First-principles data

formula  space group  functional  remark  net moment [μB per atom]  measured
CrSiTe3  R-3  r2SCAN  the magnetic order is undecided  0.60  saturation moment per atom 0.56 μB (single crystal, 2 K, vibrating sample magnetometry)
FeO  C2/c  r²SCAN+U+rVV10  -  0.00  -
Ti7Al16AgO40  Fmm2  r2SCAN  -  0.00  -
IrZrSi  Pnma  LDA  -  0.00  -
Nb2BaO6  C222_1  HSE06  -  0.00  -
Ba2Sb2O7  P-1  r2SCAN  -  0.00  -
DyAsTe  Pnma  HSE06+D3  4f moments left out  0.00  -
TlNaTe  P4/nmm  r²SCAN+rVV10  -  0.00  -